1. wurtzite MgTe, +0.75% isotropic strain within the (0001) plane: optB88-vdW calculated min. direct gap 2.397 eV [experimental value: unstrained MgTe (β, wurtzite, P63mc): band gap 3.49 eV (direct)]
2. SiO2 [P3121], +2.4% biaxial strain in the (0001) plane: non-SCC DFTB (tight binding) E(ε) − E(0) 3.243 meV/atom, avg. in-plane stress (+ = tension) 1.671 GPa
3. HfSiC$_{2}$ [No. 160], -1% isotropic strain within the (0001) plane: rev-vdW-DF2 calculated min. direct gap 1.232 eV
4. beta-NaFeO2-type MgSiN$_{2}$: DFT-PBEsol ε(0) 8.7 [experimental value: static permittivity 9.5 (powder)]